Ca6Sn2NS (space group Fm-3m) was studied in r²SCAN+rVV10, where its L* value equals 66, its CIELAB a* (+ red, − green) equals -6, its CIELAB yellow-blue coordinate b* equals 5 and its chroma in the CIE L*a*b* colour space equals 8.
Experiment gives MoP2O7 (Pa-3) a volume of 12.53 Å³/atom (diffraction). Within r²SCAN+U, monoclinic MoP2O7 (space group P21, #4) is found to have an atomic volume of 13.8 Å3/atom.
Within r2SCAN, tetragonal CoRh2Al4 (space group P4/mmm, #123) is found to have a D(E_F) of 0.37 per eV per atom.
Within GW (G0W0@r²SCAN), tetragonal AgMg2GaS4 (space group I-42m, #121) is found to have a calculated lowest direct bandgap of 3.81 eV, a quasiparticle residue at the top of the valence band of 0.77, a QP weight at the CBM of 0.81, a calculated E_g^SOC of 3.70 eV and a calculated min. direct gap (incl. SOC) of 3.80 eV.
trigonal Ca2IrC2 (space group P-3m1, #164) was studied in r2SCAN, where its ΔH_f equals -0.37 eV atom⁻¹.
monoclinic Li3Tm2ScSe6 (space group C2/m, #12) was studied in r2SCAN, where its distance between the nearest scandium and selenium atoms equals 2.73 Å, its distance between the nearest lithium and selenium atoms equals 2.78 Å and its distance between the nearest thulium and selenium atoms equals 2.80 Å.
Within r2SCAN, cubic TiV3 (space group Fm-3m, #225) is found to have a magnetization M of 0.22 Bohr magnetons per atom.
Within r2SCAN, tetragonal Y3Pd2 (space group P4/mbm, #127) is found to have a resistivity × MFP, worst axis of 48.7 ×10⁻¹⁶ Ω m².
triclinic Ag2PbCuBr6 (space group P1, #1) was studied in r²SCAN+U+rVV10, where its magnitude of m_s(Cu) with SOC equals 0.33 μ_B and its total spin mag. moment incl. SO coupling equals 0.91 μB per formula unit.
Within r²SCAN+rVV10, rhombohedral Ba2CuO2Br (space group R-3m, #166) is found to have a hole effective mass in the ab plane of 8.2 m0.
monoclinic K2PdBr4Cl2 (space group C2/m, #12) was studied in r²SCAN+rVV10, where its average QTAIM charge of K equals 0.87 e, its average QTAIM charge of Pd equals 0.82 e, its average QTAIM charge of Br equals -0.39 e and its average QTAIM charge of Cl equals -0.49 e.
monoclinic VTeS2 (space group P2/m, #10) was studied in r²SCAN+rVV10, where its magnetization equals 0.10 T and its spin polarization of the density of states at the Fermi level equals 9 %.
orthorhombic NiPt3 (space group Pmmm, #47) was studied in r2SCAN, where its Ni magnetic moment equals 1.03 μ_B.
orthorhombic LaNi6Al6 (space group Immm, #71) was studied in r2SCAN, where its bare Drude plasma energy equals 3.52 eV, its minimum Drude plasma frequency over polarization directions equals 2.65 eV, its position of the lowest plasmon resonance equals 15.51 eV, its negative of the ratio of the real to the imaginary part of the permittivity at 633 nm equals 0.26, its absorptance averaged over the solar spectrum in the opaque limit equals 39 % and its T_vis of a 10 nm film equals 30 %.
orthorhombic Ca3P (space group Pnma, #62) was studied in r²SCAN+rVV10, where its average Bader volume of Ca equals 20.1 Å3 and its average Bader volume of P equals 43.5 Å3.
Within r²SCAN+rVV10, trigonal CsDySnI6 (space group P312, #149) is found to have a conduction-band density-of-states effective mass of 3.0 m0, an effective conduction band density of states (300 K) of 1.3e+20 cm⁻³, an energy of the next conduction band above the lowest one of 0.17 eV, an effective mass of holes of 3.7 m0, an effective hole mass for density of states calculations of 4.1 m0 and an effective density of states for holes at T = 300 K of 2.1e+20 cm⁻³.
YRuAl11 (space group C2/m) was studied in r2SCAN, where its interband contribution to ε_2 at 0.5 eV equals 138, its interband contribution to ε_2 at 0.75 eV equals 95, its interband contribution to ε_2 at 1 eV equals 65, its interband contribution to ε_2 at 1.25 eV equals 51, its interband contribution to ε_2 at 1.5 eV equals 40 and its interband contribution to ε_2 at 2 eV equals 29.
Within r²SCAN+rVV10, rhombohedral Ba(NH3)2Br2 (space group R-3m, #166) is found to have an EFG V_zz (Ba) of -8.40 ×10²¹ V/m², an asymmetry parameter η of the Ba EFG tensor of 0.00, a magnitude of the Ba quadrupole coupling constant of 47.9 MHz, a highest Ba NQR frequency of 24.0 MHz, an EFG V_zz (N) of -7.03 ×10²¹ V/m² and an asymmetry parameter η of the N EFG tensor of 0.00.
orthorhombic SrLaAgTe3 (space group Pnma, #62) was studied in r²SCAN+rVV10, where its average electron effective mass equals 0.74 m0.
rhombohedral YZr3Rh4 (space group R-3m, #166) was studied in r2SCAN, where its D(E_F) equals 0.47 per eV per atom.
Within r²SCAN+rVV10, orthorhombic CaAu2SnS4 (space group I222, #23) is found to have an effective hole mass for density of states calculations of 0.80 m0, an effective density of states for holes at T = 300 K of 1.8e+19 cm⁻³ and a splitting of the top two valence bands of 0.89 eV.
orthorhombic yttrium hypocarbide (space group Cmcm, #63) was studied in r2SCAN, where its magnetization equals 0.023 T and its spin polarization of the density of states at the Fermi level equals -8 %.
As measured, ZnP2 (P21/c) has a hole mass of 4.27 m_e (along a, exciton reflectivity and transmission spectra). Within r2SCAN, alpha-zinc diphosphide (space group P43212, #96) is found to have a hole effective mass in the ab plane of 0.84 m0 and a m_h* (∥ c) of 0.39 m0.
orthorhombic Fe2OCl2 (space group Fddd, #70) was studied in HSE06, where its magnitude of the largest Fe magnetic moment within atomic spheres equals 3.36 μ_B.
tetragonal Fe2Pt9Ga (space group P4/mmm, #123) was studied in r2SCAN, where its elastic shear modulus equals 87.2 GPa, its E equals 234 GPa, its Poisson's ratio equals 0.34, its volumetric mass density equals 18.2 g/cm3, its incompressibility K equals 246 GPa and its elastic anisotropy index Aᵁ equals 0.30.
monoclinic MnNi3 (space group C2/m, #12) was studied in r2SCAN, where its ΔH_f equals -0.10 eV atom⁻¹.
Within r²SCAN+rVV10, Au2(SeO3)2(SeO4) (space group Cmc21) is found to have an average QTAIM charge of Au of 1.33 e, an average QTAIM charge of Se of 2.37 e and an average QTAIM charge of O of -0.98 e.
Within r²SCAN+SOC, arsenopyrite-type FeAsTe is found to have a valence-band spin-splitting energy of 0.00 meV, a valence-band linear Rashba/Dresselhaus spin-splitting coefficient of 0.00 eV Å, a conduction-band spin splitting Δ_c of 0.00 meV and a linear spin-splitting coefficient of the conduction band of 0.00 eV Å.
Within r2SCAN, orthorhombic UPtGe (space group Pnma, #62) is found to have an elastic stiffness constant C44 of 49.8 GPa, an elastic stiffness constant C55 of 67.3 GPa and an elastic stiffness constant C66 of 46.3 GPa.
Within r²SCAN+rVV10, monoclinic Fr2Au2S3 (space group C2/c, #15) is found to have an EFG V_zz (Fr) of -7.48 ×10²¹ V/m² and an asymmetry parameter η of the Fr EFG tensor of 0.90.
rhombohedral CeOsP2 (space group R-3m, #166) was studied in r2SCAN, where its occupied P 3p band center relative to the valence band maximum equals -3.99 eV.
Within r²SCAN+U, triclinic Ag2Mn3(P2O7)2 (space group P-1, #2) is found to have an elastic stiffness constant C45 of -7.3 GPa, an elastic stiffness constant C46 of 4.2 GPa and an elastic stiffness constant C56 of 8.3 GPa.